[rSCAN] orthorhombic Nb3 Tl1 V2 (Cmmm) (remark: doubtful: it includes the strain energy of another functional's geometry): alloy formation enthalpy from the Cmmm parent compounds V5Tl and Nb5Tl = 67.36 meV/atom
[r2SCAN] cubic Co1 Ni1 Ti1 Zn1 (F-43m): electronic density of states near the Fermi level (within about 0.2 eV) = 0.844 states/eV per atom, average Fermi velocity = 2.821 10⁵ m/s
[HSE06] tetragonal Co1 Fe1 P2 Pd2 (P-4m2): electronic density of states near the Fermi level (within about 0.4 eV) = 0.331 states/eV per atom
[PET-OMat-S (machine-learned potential)] monoclinic Al1 Ca6 Mg5 (C2/m), manganese-on-magnesium substitution (Mn_{Mg}) (site 1 of 3), 1 out of 10: substitution energy E_sub = 1.28 eV
[PBEsol] BaCrO4 (I41/amd), (110) surface, 5.6 Å film: conduction band minimum below the vacuum level = 3.99 eV
[r²SCAN+D4] orthorhombic La1 P1 Te1 (010) surface (Pnma), film 6.0 angstroms in thickness: specific surface energy = 1.02 J/m^2
[PBEsol] monoclinic ordered Ga0.6Al0.4Sb (100) surface (C2), film 14.5 angstroms in thickness: average nearest-neighbor distance = 2.668 angstrom, film thickness (nucleus to nucleus) = 13.37 angstrom, shortest interatomic distance d_min = 2.618 angstrom
[PET-OMat-S (machine-learned potential)] CrCo2Ga Heusler alloy, manganese-on-chromium substitution (Mn_{Cr}), 1 out of 8: substitution energy E_sub = -0.49 eV
[HSE06] Ag3TaSe2Te2 (Cmm2), neutral Ag vacancy (site 2 of 2), 32-atom cell: calculated max. energy gap near E_F = 1.895 eV, calculated energy of the lowest unoccupied state relative to the highest occupied state = 0.000 eV
[HSE06] Pd2Ni, (001) film, about 12 Å thick ({110} on the underlying cubic axes), with Rh for the outermost Pd: electronic density of states near the Fermi level (within about 0.2 eV) = 0.357 states/eV per atom, spin polarization near the Fermi level = -41.36 %, maximum local spin moment = 1.427 μ_B
[r2SCAN] orthorhombic Bi1 In1 Mg2 (Pmmn), cadmium-on-indium substitution (Cd_{In}), 1 out of 8 (remark: doubtful: the cells may differ in a second way, such as a distortion that only some of them made, so their differences needn't come from the stated change): unit-cell parameter a = 5.334 angstrom, cell length b = 7.125 angstrom, cell length c = 5.279 angstrom, mean distance between the dopant and its 12 nearest neighbours = 3.290 angstrom
[r²SCAN+rVV10+SOC] monoclinic Ge4 Si3 Sn5 (Pm), neutral germanium vacancy defect (Vac_{Ge}) (next to 2 Si and 2 Sn), 24 atoms/cell: calculated energy of the lowest unoccupied state relative to the highest occupied state = 0.000 eV
[r²SCAN+SOC] BaPt2In (P63/mmc), (10-10) surface, 8.0 Å film (remark: doubtful: it includes the strain energy of another functional's geometry): specific surface energy = 1.23 J/m^2
[vdW-DF-C09] monoclinic La4 Pd2 Sn5 (110) surface (C2/m), film 8.6 angstroms in thickness: electronic density of states near the Fermi level (within about 0.2 eV) = 0.679 states/eV per atom
[rev-vdW-DF2] orthorhombic Se5 Zr1 (Cmcm), two-dimensional (2D) nanosheet, layer count 1: energy of cleavage = 0.25 J/m^2
[HSEsol+SOC] monoclinic LaNbO4 (lanthanum niobate) (P2/c), (010) surface, film 11.3 angstroms in thickness: valence band maximum below the vacuum level = 7.86 eV
[r2SCAN] orthorhombic As2 Ga1 In4 Sb3 (100) surface (Imm2), film 4.4 angstroms in thickness: valence band maximum below the vacuum level = 5.04 eV
[rev-vdW-DF2] BSF (P21/m), Br substituting for S, 1 in 16 (remark: doubtful: it includes the strain energy of another functional's geometry): substitution energy E_sub = 2.13 eV
[HISS] orthorhombic Al2 Mo1 (001) surface (Cmcm), film 11.0 angstroms in thickness (remark: doubtful: it includes the strain energy of another functional's geometry): specific surface energy = 2.59 J/m^2
[MS2] monoclinic In1 N6 Sc2 Y3 (P2/m), neutral scandium-on-yttrium antisite defect (Sc_{Y}) (site 1 of 2), 24-atom supercell, elemental reference states (remark: doubtful: it includes the strain energy of another functional's geometry): E_form = -0.42 eV
[r2SCAN] monoclinic Cs1 Nb1 O8 P2 (C2/m): unit-cell parameter a = 8.737 angstrom, cell length b = 5.260 angstrom, cell length c = 8.865 angstrom
[r2SCAN] orthorhombic Ag1 Ba1 Cd1 Ge2 (F222): electronic density of states near the Fermi level (within about 0.4 eV) = 0.263 states/eV per atom
[r2SCAN] hexagonal P1 Rh1 Ti1 (10-10) surface (P-62m), film 16.2 angstroms in thickness: electronic density of states near the Fermi level (within about 0.2 eV) = 0.764 states/eV per atom
[HISS+SOC] tetragonal ordered Rb0.8K0.2F (100) surface (I4/mmm), film 7.9 angstroms in thickness: calculated minimum direct band gap = 7.018 eV
[r2SCAN] rhombohedral Al1 In1 O3 (11-20) surface (R3c), film 7.7 angstroms in thickness: valence band maximum below the vacuum level = 6.79 eV
[r2SCAN] tetragonal Ga2 Ir1 Ti5 (100) surface (I4/mmm), film 11.3 angstroms in thickness: average nearest-neighbor distance = 2.651 angstrom, film thickness (nucleus to nucleus) = 9.731 angstrom, shortest interatomic distance d_min = 2.495 angstrom
[HSE06] orthorhombic Ru1 Ti3 (010) surface (Cmcm), film 13.3 angstroms in thickness: electron work function = 4.17 eV
[r²SCAN+rVV10] Co2FeAl (Fm-3m): electronic density of states near the Fermi level (within about 0.4 eV) = 0.347 states/eV per atom, spin polarization near the Fermi level = 7.62 %, maximum local spin moment = 2.893 μ_B; vs experiment: CoFe0.5Al0.5 (Pm-3m): ordered moment 2.68 μB (film, 10 nm, for Fe, 300 K, XMCD sum rules)
[HSE06] orthorhombic C1 Ge1 Si1 Sn1 (I2_12_12_1), neutral germanium-on-tin antisite defect (Ge_{Sn}), 32 atoms/cell (remark: doubtful: the result may have an error that comes from the set-up or the analysis): average displacement of first-nearest-neighbor atoms away from the defect site = -0.147 angstrom
[PBEsol] cubic C1 Ru3 Zr1 (Pm-3m), sodium-on-zirconium substitution (Na_{Zr}), 1 out of 8: substitution energy E_sub = 3.79 eV
[BEEF-vdW] cubic Al2 Cr1 Ir1 (110) surface (Fm-3m), film 8.5 angstroms in thickness: electronic density of states near the Fermi level (within about 0.2 eV) = 0.363 states/eV per atom, spin polarization near the Fermi level = 23.60 %, maximum local spin moment = 3.242 μ_B
[LDA] orthorhombic Mo1 N2 Zr1 (010) surface (Pnma), film 6.1 angstroms in thickness: calculated energy band gap = 0.00 eV